Simulation summary

Task: estimate the SevenNet-l3i5 (machine-learned potential) result for a neutral H interstitial in Na3K2F5 in R-3m (30-atom cell, from the pure elements).
Answer: energy of formation 3.0 eV

Task: estimate the PET-OMat-S (machine-learned potential) result for the (10-10) surface of TiNb3Ru6Al2 in P-3m1 (11.3 Å film).
Answer: γ_surf 2.5 J/m²

Q: What does r2SCAN meta-GGA give for MgCdSi2As4 in I-4?
A: The atomic volume is 24 Å^3/atom.

Task: estimate the r2SCAN meta-GGA result for cubic ordered Al0.75In0.25Sb in P-43m, #215.
Answer: atomic volume 31 Å^3/atom

Q: What does PET-MAD-S 1.6 (machine-learned potential) give for hexagonal Ba1 Cs1 Na4 in P-6m2, #187?
A: The compression modulus is 6 GPa.

Task: estimate the MACE-MPA-0 (machine-learned potential) result for monoclinic Co4 Ni8 Pd1 Pt1 in P2/m, #10.
Answer: Voigt–Reuss–Hill shear modulus 98.28 GPa, aggregate Young's modulus Y (VRH) 254.2 GPa, Γ-point frequency of the computational cell's topmost phonon branch 298.4 cm^-1, enthalpy of mixing ΔH_mix from the R-3m end members Co2PdNi4 and Co2PtNi4 -0.779 meV atom⁻¹, νH 0.293 and polycrystalline longitudinal elastic wave velocity vl 5.758 km s⁻¹

Q: What does PET-OMat-S+D3(BJ) (machine-learned potential) give for the (100) surface of Ag2InGaSe4 in I-4 (12.0 Å film)?
A: The γ_surf is 0.7 J/m².

Q: What does DFT (PBE) give for the point defect V_Si^{0} (site 2 of 2) in orthorhombic Ni1 Pt1 Si2 Ti2 in Pmc21, #26 (24 atoms per supercell)?
A: The calculated E_LUMO − E_HOMO is 0.000 eV.

Task: estimate the DFT-LDA result for the point defect B_C (site 1 of 3) in monoclinic Nb6C5 (B doping level: 6.67%).
Answer: unit-cell parameter a 5.429 Å, b-axis length 9.389 Å, cell parameter along the c axis 5.424 Å, average distance from the impurity site to the 6 nearest atoms 2.229 Å and volume change per atom 0.484 %

Q: What does PET-OMat-S (machine-learned potential) give for a neutral Ni vacancy in NiAl2 in P-3m1 (27-atom cell, Ni-rich)?
A: The energy of formation is 1.6 eV.

Q: What does optB86b-vdW give for monoclinic As1 C2 Mn2 Na6 O14 P1 in Pm, #6 (remark: doubtful: it includes the strain energy of another functional's geometry)?
A: The formation enthalpy is -1.9 eV atom⁻¹.

Q: What does DFT (PBE) give for the (11-20) trigonal Bi2 Mn1 V1 surface in P-3m1, #164 (film thickness 4.2 Å) (remark: doubtful)?
A: The density of states N(E) averaged over approximately EF ± 0.2 eV is 0.428 states/eV per atom and the near-EF spin polarization is 59.72 %.

Task: estimate the DFT (PBE) result for the point defect Ga_Mg in monoclinic Mg1 O3 Sn2 in P21/m, #11 (substituted fraction x = 1/4).
Answer: unit-cell parameter a 6.429 Å, b-axis length 3.877 Å, cell parameter along the c axis 9.027 Å, average distance from the impurity site to the 4 nearest atoms 2.066 Å and volume change per atom -1.746 %

Task: estimate the RPBE result for the (1 1 0) B2 nickel monoaluminide surface in Pm-3m, #221 (film thickness 10.1 Å).
Answer: density of states N(E) averaged over approximately EF ± 0.2 eV 0.509 states/eV per atom

Q: What does r²SCAN+D3(BJ) give for the (1 0 0) monoclinic silica surface in P21, #4 (film thickness 4.3 Å)?
A: The electron affinity χ is 2.4 eV.
In experiments on SiO2 (phase not stated), the electron affinity is 0.9 eV.

Task: estimate the PET-OMat-S (machine-learned potential) result for CoFe in Cmmm.
Answer: atomic volume 11 Å^3/atom
In the lab, CoFe (Pm-3m) shows a volume of 11.66 Å³/atom (diffraction).

Q: What does DFT (PBE) give for orthorhombic Ca2 Cd1 F8 Mg1 in Pmm2, #25 (remark: doubtful)?
A: The harmonic mean of the directional hole effective masses is 3.332 m_e and the Γ-point frequency of the computational cell's topmost phonon branch is 419.9 cm^-1.

Q: What does DFT (PBE) give for the point defect V_Ta^{0} in orthorhombic Al4 Ta1 Ti1 in Amm2, #38 (36 atoms per supercell, pure elements as reference) (remark: doubtful: it includes the strain energy of another functional's geometry)?
A: The energy of formation is 0.9 eV.

Task: estimate the r2SCAN meta-GGA result for orthorhombic ordered WSi0.5Ge0.5 in Pmm2, #25.
Answer: density of states N(E) averaged over approximately EF ± 0.4 eV 0.338 states/eV per atom

Task: estimate the PET-OMat-S (machine-learned potential) result for the (1 1 0) ThSi2-type barium digermanide surface (film thickness 5.0 Å).
Answer: γ_surf 0.4 J/m²

Task: estimate the DFT (PBEsol) result for the point defect Zr_Hf in trigonal Hf1 Mo1 N2 in P3m1, #156 (substituted fraction x = 1/9).
Answer: density of states N(E) averaged over approximately EF ± 0.4 eV 0.542 states/eV per atom

Q: What does r2SCAN meta-GGA give for the point defect V_Hf^{0} in orthorhombic ordered Hf0.5Ti0.5Si2 in Amm2, #38 (30 atoms per supercell, pure elements as reference) (remark: doubtful: it includes the strain energy of another functional's geometry)?
A: The energy of formation is 3.2 eV.

Q: What does r2SCAN meta-GGA give for the (100) surface of Cd5S3Se2 in I-4m2 (6.3 Å film)?
A: The γ_surf is 0.4 J/m².

Task: estimate the DFT (PBE) result for tetragonal Hf1 O8 Ti1 Zr2 in P-42m, #111.
Answer: unit-cell parameter a 5.101 Å and cell parameter along the c axis 5.089 Å